Computed values

When a thin (100)-oriented layer of CaPd2Sn (about 8 Å thick, orientation given in the ordered crystal's axes, with lead in place of the outermost tin) is calculated with PBEsol, the work function is 3.42 eV.
When YRu4P2 [P4_2/mnm] is calculated with HSE06, the density of states within about 0.4 eV of the Fermi energy is 0.516 states/eV per atom.
We ran EAM (force field) on Ti2CuAl3 [P6_3/mmc] (remark: doubtful: it relaxed to a cell whose proportions differ from the given one's by over 8%) and found that its GH is 21.49 GPa, its Young's modulus E in the Hill approximation is 58.54 GPa, its c11 is 101.4 GPa, its c12 is 52.13 GPa, its c13 is 57.57 GPa and its c33 is 100.2 GPa.
Experimentally, bulk Ca2CuO3 (Immm) has a band gap of 1.7 eV (electron spectroscopy). When the (100) face of Ca2CuO3 [Immm] (4.8-Å-thick slab) is calculated with PBEsol+DMFT, the computed Eg is 0.00 eV.
When the (0001) surface of Cu2Sn3 [R-3c] (10.5 Å film) is calculated with HSE06, the density of states within about 0.2 eV of the Fermi energy is 0.391 states/eV per atom.
When the (110) face of Fe8Co [I4/mmm] (11.9-Å-thick slab) is calculated with PBEsol, the E_surf is 2.89 J/m².
Experimentally, bulk BaPt2Sb2 (monoclinic variant of CaBe2Ge2 type, C2/m) has a band gap of 0 eV (a metal, no gap). When the (110) surface of BaPt2Sb2 [C2/m] (14.3 Å film) is calculated with HSE06, the computed Eg is 0.00 eV.
When the (110) face of HfTi4C5 [I4/mmm] (6.6-Å-thick slab) is calculated with HSE06, the density of states within about 0.2 eV of the Fermi energy is 0.129 states/eV per atom.
Measurements on EuAuAs (P63/mmc) find a saturation moment per atom of 2.4 μB (in a saturating field, in the basal plane, 1.7 K, magnetisation isotherm). We ran PBEsol on EuAuAs [P6_3/mmc] and found that its net magnetization is 2.33 μB/atom.
When the (11-20) face of In2Al3P4Sb [R3m] (6.1-Å-thick slab) is calculated with LDA, the computed smallest direct gap is 0.232 eV.
When NpOSe [P4/nmm] is calculated with SOGGA (remark: doubtful), the density of states within about 0.4 eV of the Fermi energy is 1.675 states/eV per atom and the spin polarization P close to the Fermi level is 98.53 %.
We ran r2SCAN on Hf2Ru6C [Fm-3m] and found that its average volume per atom is 14.0 Å³/atom.
When a zinc atom occupying a molybdenum lattice site in Mo2Ga2C [P6_3/mmc] (substituted fraction x = 1/16) is calculated with HSE06 (remark: doubtful), the ΔE_sub is 1.60 eV.
When an arsenic atom occupying a germanium lattice site (5-fold site) in La3Pd4Ge4 [C2/m] (substituted fraction x = 1/12) is calculated with PET-MAD-S 1.6 (machine-learned potential), the ΔE_sub is -0.55 eV.
We ran PBEsol on a germanium atom occupying an arsenic lattice site (site 1 of 2) in AsTeS2 [P1] (substituted fraction x = 1/8) and found that its unit-cell parameter a is 4.351 Å, its cell parameter along the b axis is 5.919 Å, its lattice parameter c is 8.500 Å, its average bond length at the dopant site (3 nearest neighbors) is 2.375 Å and its ΔV/V (per-atom volumes) is -6.911 %.
When a tungsten atom occupying a niobium lattice site in Ti3Ta4NbC4 [P3m1] (substituted fraction x = 1/4) is calculated with MS-B86bl, the density of states within about 0.4 eV of the Fermi energy is 0.607 states/eV per atom.